Calculated properties

Within r2SCAN, ordered Hf$_{0.125}$Ti$_{0.875}$N (Fm-3m) is found to have a mean linear CTE at 300 K of 7.8 10⁻⁶/K, a mean α$_{L}$ (300–1000 K) of 9.4 10⁻⁶/K, a mean linear CTE at 300 K (full QHA) of 8.2 10⁻⁶/K, an electronic contribution to the CTE of 0.1 10⁻⁶/K, a Grüneisen parameter γ at 300 K of 2.04 and a rate of pressure rise with temperature at constant volume at 300 K of 6.6 MPa/K.
ordered Ge$_{0.75}$Si$_{0.25}$O$_{2}$ (P3$_{2}$21) was studied in r2SCAN, where its mean linear CTE at 300 K equals 7.7 10⁻⁶/K, its mean α$_{L}$ (300–1000 K) equals 9.3 10⁻⁶/K, its mean linear CTE at 300 K (full QHA) equals 7.9 10⁻⁶/K, its Grüneisen parameter γ at 300 K equals 0.45, its rate of pressure rise with temperature at constant volume at 300 K equals 0.94 MPa/K and its ZPE-induced relative change in equilibrium volume equals 0.79 % of volume.
ordered InSb$_{0.75}$As$_{0.25}$ (P-43m) was studied in r²SCAN+rVV10, where its mean linear CTE at 300 K equals 5.3 10⁻⁶/K, its mean α$_{L}$ (300–1000 K) equals 5.6 10⁻⁶/K, its mean linear CTE at 300 K (full QHA) equals 5.4 10⁻⁶/K, its Grüneisen parameter γ at 300 K equals 0.63, its rate of pressure rise with temperature at constant volume at 300 K equals 0.77 MPa/K and its ZPE-induced relative change in equilibrium volume equals 0.27 % of volume.
Ti$_{3}$O (P-31c) was studied in r2SCAN, where its mean linear CTE at 300 K equals 7.3 10⁻⁶/K, its mean α$_{L}$ (300–1000 K) equals 8.5 10⁻⁶/K, its mean linear CTE at 300 K (full QHA) equals 7.5 10⁻⁶/K, its electronic contribution to the CTE equals 0.1 10⁻⁶/K, its Grüneisen parameter γ at 300 K equals 1.36 and its rate of pressure rise with temperature at constant volume at 300 K equals 3.6 MPa/K. As measured, Ti3O (phase not stated) has a linear thermal expansion coefficient of 3.3 10⁻⁶/K (293 to 373 K).
Mo$_{2}$Hf (Fd-3m) was studied in r2SCAN, where its mean linear CTE at 300 K equals 5.0 10⁻⁶/K, its mean α$_{L}$ (300–1000 K) equals 5.3 10⁻⁶/K, its mean linear CTE at 300 K (full QHA) equals 5.1 10⁻⁶/K, its Grüneisen parameter γ at 300 K equals 1.40, its rate of pressure rise with temperature at constant volume at 300 K equals 3.1 MPa/K and its ZPE-induced relative change in equilibrium volume equals 0.20 % of volume.
Within r2SCAN, Al$_{2}$Sr$_{3}$N$_{4}$ (Pnna) is found to have a mean linear CTE at 300 K of 9.1 10⁻⁶/K, a mean α$_{L}$ (300–1000 K) of 10.4 10⁻⁶/K, a mean linear CTE at 300 K (full QHA) of 9.5 10⁻⁶/K, a Grüneisen parameter γ at 300 K of 1.21, a rate of pressure rise with temperature at constant volume at 300 K of 2.5 MPa/K and a ZPE-induced relative change in equilibrium volume of 0.71 % of volume.
Within r²SCAN+rVV10, α-V$_{2}$O$_{5}$ (Pmmn) is found to have a mean linear CTE at 300 K of 12.6 10⁻⁶/K, a Grüneisen parameter γ at 300 K of 0.72, a rate of pressure rise with temperature at constant volume at 300 K of 1.7 MPa/K, a ZPE-induced relative change in equilibrium volume of 0.49 % of volume, an equilibrium volume at 300 K of 12.49 Å³/atom and a density at 300 K of 3.45 g/cm^3. In the lab, it shows a linear thermal expansion coefficient of 17.2 10⁻⁶/K (303 to 902 K, X-ray powder diffraction), a volume of 12.65 Å³/atom (diffraction) and a density of 3.357 g/cm³ (rhombic, 291 K).
ZnGeO3 (Pnma) was studied in r2SCAN, where its mean linear CTE at 300 K equals 8.2 10⁻⁶/K, its mean α$_{L}$ (300–1000 K) equals 9.8 10⁻⁶/K, its mean linear CTE at 300 K (full QHA) equals 8.5 10⁻⁶/K, its Grüneisen parameter γ at 300 K equals 1.64, its rate of pressure rise with temperature at constant volume at 300 K equals 5.5 MPa/K and its ZPE-induced relative change in equilibrium volume equals 0.83 % of volume.
Within r2SCAN, Gd$_{2}$BaO$_{4}$ (Pnma) is found to have a mean linear CTE at 300 K of 10.1 10⁻⁶/K, a mean α$_{L}$ (300–1000 K) of 11.0 10⁻⁶/K, a mean linear CTE at 300 K (full QHA) of 10.6 10⁻⁶/K, a Grüneisen parameter γ at 300 K of 1.55, a rate of pressure rise with temperature at constant volume at 300 K of 3.4 MPa/K and a ZPE-induced relative change in equilibrium volume of 0.56 % of volume.
Within r2SCAN, Al4SiC4 (P63mc) is found to have a mean linear CTE at 300 K of 4.7 10⁻⁶/K, a mean α$_{L}$ (300–1000 K) of 6.7 10⁻⁶/K, a mean linear CTE at 300 K (full QHA) of 4.8 10⁻⁶/K, a Grüneisen parameter γ at 300 K of 1.05, a rate of pressure rise with temperature at constant volume at 300 K of 2.5 MPa/K and a ZPE-induced relative change in equilibrium volume of 0.89 % of volume. In experiments on it, the linear thermal expansion coefficient is 6.2 10⁻⁶/K.
Within r2SCAN, V3S4 (C2/m) is found to have a mean linear CTE at 300 K of 10.6 10⁻⁶/K, a mean α$_{L}$ (300–1000 K) of 11.7 10⁻⁶/K, a mean linear CTE at 300 K (full QHA) of 11.0 10⁻⁶/K, an electronic contribution to the CTE of 0.1 10⁻⁶/K, a Grüneisen parameter γ at 300 K of 1.17 and a rate of pressure rise with temperature at constant volume at 300 K of 2.6 MPa/K.
Within r²SCAN+rVV10, 2H-MoS$_{2}$ (P6$_{3}$/mmc) is found to have a mean linear CTE at 300 K of 7.4 10⁻⁶/K, a mean α$_{L}$ (300–1000 K) of 8.0 10⁻⁶/K, a mean linear CTE at 300 K (full QHA) of 7.7 10⁻⁶/K, a Grüneisen parameter γ at 300 K of 0.45, a rate of pressure rise with temperature at constant volume at 300 K of 0.86 MPa/K and a ZPE-induced relative change in equilibrium volume of 0.41 % of volume. Experiment gives MoS2 (P63/mmc) a linear thermal expansion coefficient of 5.84 10⁻⁶/K (hexagonal, polycrystal, 300 to 810 K, pellet, 95% dense).
Al$_{9}$Fe$_{2}$ (P2$_{1}$/c) was studied in r2SCAN, where its mean linear CTE at 300 K equals 15.6 10⁻⁶/K, its mean linear CTE at 300 K (full QHA) equals 18.0 10⁻⁶/K, its electronic contribution to the CTE equals -0.2 10⁻⁶/K, its Grüneisen parameter γ at 300 K equals 1.83, its rate of pressure rise with temperature at constant volume at 300 K equals 4.5 MPa/K and its ZPE-induced relative change in equilibrium volume equals 0.77 % of volume.
Cu$_{2}$Ti$_{4}$O (Fd-3m) was studied in r2SCAN, where its mean linear CTE at 300 K equals 8.7 10⁻⁶/K, its mean α$_{L}$ (300–1000 K) equals 9.6 10⁻⁶/K, its mean linear CTE at 300 K (full QHA) equals 9.0 10⁻⁶/K, its Grüneisen parameter γ at 300 K equals 1.51, its rate of pressure rise with temperature at constant volume at 300 K equals 4.2 MPa/K and its ZPE-induced relative change in equilibrium volume equals 0.57 % of volume.
Within r2SCAN, kotulskite (PdTe) is found to have a mean linear CTE at 300 K of 15.0 10⁻⁶/K, a mean α$_{L}$ (300–1000 K) of 15.3 10⁻⁶/K, a mean linear CTE at 300 K (full QHA) of 16.8 10⁻⁶/K, an electronic contribution to the CTE of 0.1 10⁻⁶/K, a Grüneisen parameter γ at 300 K of 2.44 and a rate of pressure rise with temperature at constant volume at 300 K of 4.6 MPa/K.
Within r2SCAN, ordered GaSb$_{0.125}$As$_{0.875}$ (F-43m) is found to have a mean linear CTE at 300 K of 6.7 10⁻⁶/K, a mean α$_{L}$ (300–1000 K) of 7.2 10⁻⁶/K, a mean linear CTE at 300 K (full QHA) of 6.9 10⁻⁶/K, a Grüneisen parameter γ at 300 K of 0.84, a rate of pressure rise with temperature at constant volume at 300 K of 1.4 MPa/K and a ZPE-induced relative change in equilibrium volume of 0.37 % of volume.
BeGeSb$_{2}$ (I-42d) was studied in r²SCAN+rVV10, where its mean linear CTE at 300 K equals 6.5 10⁻⁶/K, its mean α$_{L}$ (300–1000 K) equals 7.5 10⁻⁶/K, its mean linear CTE at 300 K (full QHA) equals 6.6 10⁻⁶/K, its Grüneisen parameter γ at 300 K equals 0.79, its rate of pressure rise with temperature at constant volume at 300 K equals 1.1 MPa/K and its ZPE-induced relative change in equilibrium volume equals 0.56 % of volume.
Within r2SCAN, NbAs (I41md) is found to have a mean linear CTE at 300 K of 6.5 10⁻⁶/K, a mean α$_{L}$ (300–1000 K) of 7.0 10⁻⁶/K, a mean linear CTE at 300 K (full QHA) of 6.7 10⁻⁶/K, a Grüneisen parameter γ at 300 K of 1.51, a rate of pressure rise with temperature at constant volume at 300 K of 3.3 MPa/K and a ZPE-induced relative change in equilibrium volume of 0.33 % of volume.
Sc$_{2}$CaO$_{4}$ (Pnma) was studied in r2SCAN, where its mean linear CTE at 300 K equals 10.1 10⁻⁶/K, its mean α$_{L}$ (300–1000 K) equals 11.5 10⁻⁶/K, its mean linear CTE at 300 K (full QHA) equals 10.5 10⁻⁶/K, its Grüneisen parameter γ at 300 K equals 1.67, its rate of pressure rise with temperature at constant volume at 300 K equals 4.6 MPa/K and its ZPE-induced relative change in equilibrium volume equals 0.82 % of volume.
ZnSe$_{2}$O$_{5}$ (Pbcn) was studied in r2SCAN, where its mean linear CTE at 300 K equals 10.5 10⁻⁶/K, its mean linear CTE at 300 K (full QHA) equals 11.0 10⁻⁶/K, its Grüneisen parameter γ at 300 K equals 0.89, its rate of pressure rise with temperature at constant volume at 300 K equals 2.1 MPa/K, its ZPE-induced relative change in equilibrium volume equals 0.76 % of volume and its equilibrium volume at 300 K equals 13.61 Å³/atom.
Al6C3N2 (R-3m) was studied in r2SCAN, where its mean linear CTE at 300 K equals 4.7 10⁻⁶/K, its mean α$_{L}$ (300–1000 K) equals 6.5 10⁻⁶/K, its mean linear CTE at 300 K (full QHA) equals 4.7 10⁻⁶/K, its Grüneisen parameter γ at 300 K equals 1.00, its rate of pressure rise with temperature at constant volume at 300 K equals 2.4 MPa/K and its ZPE-induced relative change in equilibrium volume equals 0.85 % of volume.
HgBeSe2 (I-42d) was studied in r2SCAN, where its mean linear CTE at 300 K equals 8.8 10⁻⁶/K, its mean α$_{L}$ (300–1000 K) equals 9.9 10⁻⁶/K, its mean linear CTE at 300 K (full QHA) equals 9.1 10⁻⁶/K, its Grüneisen parameter γ at 300 K equals 0.98, its rate of pressure rise with temperature at constant volume at 300 K equals 1.6 MPa/K and its ZPE-induced relative change in equilibrium volume equals 0.63 % of volume.
Within r2SCAN, Mn$_{6}$HfGe$_{6}$ (P6/mmm) is found to have a mean linear CTE at 300 K of 12.2 10⁻⁶/K, a mean α$_{L}$ (300–1000 K) of 13.2 10⁻⁶/K, a mean linear CTE at 300 K (full QHA) of 13.2 10⁻⁶/K, an electronic contribution to the CTE of 0.3 10⁻⁶/K, a Grüneisen parameter γ at 300 K of 1.85 and a rate of pressure rise with temperature at constant volume at 300 K of 5.1 MPa/K.
Ta$_{3}$B$_{2}$ (P4/mbm) was studied in r2SCAN, where its mean linear CTE at 300 K equals 5.0 10⁻⁶/K, its mean α$_{L}$ (300–1000 K) equals 5.9 10⁻⁶/K, its mean linear CTE at 300 K (full QHA) equals 5.1 10⁻⁶/K, its Grüneisen parameter γ at 300 K equals 1.51, its rate of pressure rise with temperature at constant volume at 300 K equals 4.0 MPa/K and its ZPE-induced relative change in equilibrium volume equals 0.44 % of volume.
InGa3As4 (P-43m) was studied in r²SCAN+rVV10, where its mean linear CTE at 300 K equals 6.1 10⁻⁶/K, its mean α$_{L}$ (300–1000 K) equals 6.6 10⁻⁶/K, its mean linear CTE at 300 K (full QHA) equals 6.3 10⁻⁶/K, its Grüneisen parameter γ at 300 K equals 0.78, its rate of pressure rise with temperature at constant volume at 300 K equals 1.3 MPa/K and its ZPE-induced relative change in equilibrium volume equals 0.35 % of volume.
Within r2SCAN, Ga3AlO6 (P-1) is found to have a mean linear CTE at 300 K of 5.0 10⁻⁶/K, a mean α$_{L}$ (300–1000 K) of 6.6 10⁻⁶/K, a mean linear CTE at 300 K (full QHA) of 5.0 10⁻⁶/K, a Grüneisen parameter γ at 300 K of 0.95, a rate of pressure rise with temperature at constant volume at 300 K of 2.7 MPa/K and a ZPE-induced relative change in equilibrium volume of 0.76 % of volume.
Sb$_{4}$Te$_{3}$ (R-3m) was studied in r²SCAN+rVV10, where its mean linear CTE at 300 K equals 15.2 10⁻⁶/K, its mean linear CTE at 300 K (full QHA) equals 18.7 10⁻⁶/K, its electronic contribution to the CTE equals -0.1 10⁻⁶/K, its Grüneisen parameter γ at 300 K equals 1.10, its rate of pressure rise with temperature at constant volume at 300 K equals 1.4 MPa/K and its ZPE-induced relative change in equilibrium volume equals 0.24 % of volume.
Within r²SCAN+rVV10, wurtzite InAs (P6$_{3}$mc) is found to have a mean linear CTE at 300 K of 5.0 10⁻⁶/K, a mean α$_{L}$ (300–1000 K) of 5.3 10⁻⁶/K, a mean linear CTE at 300 K (full QHA) of 5.1 10⁻⁶/K, a Grüneisen parameter γ at 300 K of 0.63, a rate of pressure rise with temperature at constant volume at 300 K of 0.88 MPa/K and a ZPE-induced relative change in equilibrium volume of 0.30 % of volume. In experiments on InAs (F-43m), the linear thermal expansion coefficient is 4.41 10⁻⁶/K (300 K) and the Grüneisen parameter is 0.54 (298 K).
Within r²SCAN+rVV10, ordered CdTe$_{0.75}$Se$_{0.25}$ (P-43m) is found to have a mean linear CTE at 300 K of 4.4 10⁻⁶/K, a mean α$_{L}$ (300–1000 K) of 4.7 10⁻⁶/K, a mean linear CTE at 300 K (full QHA) of 4.6 10⁻⁶/K, a Grüneisen parameter γ at 300 K of 0.49, a rate of pressure rise with temperature at constant volume at 300 K of 0.59 MPa/K and a ZPE-induced relative change in equilibrium volume of 0.27 % of volume.